Within HSE06, the Fe-Ir compound FeIr3 [P63/mmc] (same cell size and shape as WIr3) is found to have a net magnetization of 1.0 μB per atom.
NiAg2Mn2O6 [R3] was studied in AM05, where its net magnetization equals 0.2 μB per atom.
D03 Fe3Si (-2.4% [001] uniaxial strain) was studied in r2SCAN+SOC, where its net magnetization equals 1.5 μB per atom. As measured, unstrained Fe3Si (D0_3, Fm-3m) has a saturation moment per atom of 1.15 μB (polycrystal, 300 K, MPMS magnetometry).
Within r²SCAN, LaTiO3 (lanthanum titanium oxide) [P3m1] (same cell size and shape as LaScO3) is found to have a net magnetization of 0.2 μB per atom. When unstrained LaTiO3 (phase not stated) is measured, the saturation moment per atom is 0.0014 μB (polycrystal, 4.2 K, weak ferromagnet, approximate value).
Within HSE06, Sr2CoB2O6 [C2/m] ((001) biaxial strain, ε∥ = +3%, ε⊥ = 0) is found to have a net magnetization of 0.3 μB per atom.
the Mn-Ni compound MnNi2 [P21/m] (-1.5% [100] uniaxial strain) was studied in r²SCAN (remark: doubtful: the cells may be in different spin or electronic states, so their differences needn't come from the stated change), where its net magnetization equals 0.0 μB per atom.
Within MS-PBEl, MnFe3Pd3Ni [Pmm2] is found to have a net magnetization of 1.9 μB per atom.
the Mn-Co compound Mn3Co [P-4m2] was studied in GGA-PBEsol, where its net magnetization equals 0.0 μB per atom.
Within r2SCAN+SOC, the Sc-Ti-Mn compound ScTiMn2 [P4/mmm] (remark: doubtful) is found to have a net magnetization of 0.8 μB per atom.
Within GGA-PBEsol, RuPt2Ni2Co5 [P4mm] is found to have a net magnetization of 1.1 μB per atom.
the Co-Ni compound CoNi4 [I4/m] was studied in LDA, where its net magnetization equals 0.8 μB per atom.
Within GGA-PBEsol, the Ir-Ni-Au compound IrNi6Au [P4/mmm] is found to have a net magnetization of 0.4 μB per atom.
Within LDA, V2IrNi2Si4 (vanadium iridium nickel silicide) [P3m1] is found to have a net magnetization of 0.1 μB per atom.
Within GGA-PBEsol, Y3TiN [Pm-3m] (remark: doubtful: two programs disagree under PBEsol) is found to have a net magnetization of 0.0 μB per atom.
Ni9AlSn2 [P4/mmm] (on the lattice of Pt9AlSn2) was studied in N12, where its net magnetization equals 0.1 μB per atom.
TiIrCoAl [F-43m] was studied in optPBE-vdW, where its net magnetization equals 0.2 μB per atom.
Within r²SCAN, MnRhCoGe (manganese rhodium cobalt germanide) [F-43m] (-2% [111] uniaxial strain) is found to have a net magnetization of 1.3 μB per atom. Experimentally, MnRhCoGe (LiMgPdSn-type (Y-type) cubic Heusler, F-43m) has a saturation moment per atom of 1.225 μB (5 K, vibrating sample magnetometry up to 50 kOe).
Within HSE06, La4ZnNi3O10 (lanthanum zinc nickel oxide) [P-1] is found to have a net magnetization of 0.2 μB per atom.
Within GGA-PBEsol, PuGe2 [C2/c] is found to have a net magnetization of 0.0 μB per atom.
Within LDA, CdMnSe2 (cadmium manganese selenide) [Cm] (-0.8% equibiaxial strain in (001)) is found to have a net magnetization of 0.0 μB per atom.
Within MN15-L, MgCu2Zn3O6 (magnesium copper zinc oxide) [P31m] is found to have a net magnetization of 0.2 μB per atom.
Within HSE06, half-Heusler ErNiSb (-1% equibiaxial strain in (110)) is found to have a net magnetization of 1.0 μB per atom.
the Ni-Al compound Ni7Al [I4/mmm] was studied in LDA, where its net magnetization equals 0.3 μB per atom.
CrPt4Au3 [I4/mmm] was studied in r²SCAN, where its net magnetization equals 0.4 μB per atom.
Within GGA-PBEsol, the Ta-Nb-Ni-Al compound TaNbNiAl [F-43m] (same cell size and shape as TaMoNiAl) is found to have a net magnetization of 0.0 μB per atom.
Within r²SCAN, the Cr-Al-Ga compound Cr3Al2Ga2 [Cmmm] is found to have a net magnetization of 1.3 μB per atom.
Within HSE06, GeCu2O4 [C2/c] ((110) biaxial strain, ε∥ = -1.5%, ε⊥ = 0) is found to have a net magnetization of 0.0 μB per atom.
Within HSE12s, MnGe [P213] (+1.5% uniaxial strain along [001]) is found to have a net magnetization of 1.6 μB per atom. Experiment gives unstrained MnGe (cubic B20 (FeSi type), P213) a saturation moment per atom of 1 μB (ceramic, high-field magnetisation).
Fe2CoNiB4 (iron cobalt nickel boride) [Cm] was studied in r²SCAN (remark: doubtful), where its net magnetization equals 0.3 μB per atom.
the Ta-Ti-Mn-In compound Ta3TiMn8In4 [Pm-3m] was studied in r²SCAN (remark: doubtful), where its net magnetization equals 1.4 μB per atom.
Within HSE06, C38-type MnAlGe (-2.25% equibiaxial strain in (001)) is found to have a net magnetization of 1.0 μB per atom. In experiments on unstrained MnAlGe (Cu2Sb type, P4/nmm), the saturation moment per atom is 0.567 μB.
Within PBEsol+SOC, NaAc2FeS6 (sodium actinium iron sulfide) [Fm-3m] is found to have a net magnetization of 0.3 μB per atom.